| formula | symmetry | method | remark | ΔEf [eV per atom] | experimental value |
|---|---|---|---|---|---|
| Ti2PdAgAl2 | P-6m2 | DFT-HSE06 | doubtful: it includes the strain energy of another functional's geometry | -0.44 | - |
| Ag2AcScSe4 | P2/m | DFT-PBEsol | - | -1.06 | - |
| ZrMoTe4 | Pmmn | DFT (LDA) | doubtful: it includes the strain energy of another functional's geometry | -0.46 | - |
| TaNbCN | P-3m1 | DFT-HSE06 | - | -0.64 | - |
| ordered PbGe0.5Si3.5 | R3m | DFT (LDA) | doubtful: it includes the strain energy of another functional's geometry | 0.27 | - |
| Li2IrSb | F-43m | r2SCAN-L | - | -0.47 | - |
| LaPdGe2Sn | I4mm | DFT-HSE06 | - | -0.72 | - |
| NaK3ZrSe4 | P-43m | PET-OMat-S+D3(BJ) (machine-learned potential) | - | -0.99 | - |
| VRuPtPd | Pmmm | TM | - | -0.25 | - |
| CaCuC2 | Amm2 | r2SCAN+rVV10 | - | -0.04 | - |
| BaBiPO6 | P312 | DFT-r2SCAN | - | -1.92 | - |
| Ca2ZnAl | Cmcm | PET-OMAD-S (machine-learned potential) | - | -0.24 | - |
| ScHf3Ta2 | P-62m | DFT-r2SCAN | - | 0.15 | - |
| HfV2N | P4/nmm | MACE-MPA-0 (machine-learned potential) | - | -0.94 | - |
| HfPd | P4/nmm | DFT-PBEsol | - | -0.63 | HfPd (Cmcm): formation enthalpy = -134.8 kJ/mol (high-temperature mixing calorimetry at 1400 K) |
| K2BaS2 | I4/mmm | DFT-PBEsol | - | -1.19 | - |
| LaAgF4 | P4/mmm | DFT-PBEsol | - | -3.04 | - |
| Mn2Fe2Ni | I4mm | r2SCAN+rVV10 | doubtful: it includes the strain energy of another functional's geometry | 0.03 | - |
| MgHg5S5Se | Cm | DFT (LDA) | doubtful: it includes the strain energy of another functional's geometry | -0.42 | - |
| Mg4Au3Ga | P4/mmm | rVV10 | doubtful: it includes the strain energy of another functional's geometry | -0.49 | - |
| Mg2HgZn3S6 | P3m1 | DFT-PBEsol | - | -0.90 | - |
| TiTa2Nb3N6 | P3m1 | DFT (LDA) | - | -1.86 | - |
| La3ZnIn2 | P4/mmm | PET-MAD-S 1.6 (machine-learned potential) | - | -0.52 | - |
| vacancy-ordered double perovskite Cs2ZrBr6 | Fm-3m | DFT (LDA) | doubtful: it includes the strain energy of another functional's geometry | -1.97 | formation enthalpy = -1665 kJ/mol, or -1.917 eV/atom (298 K) |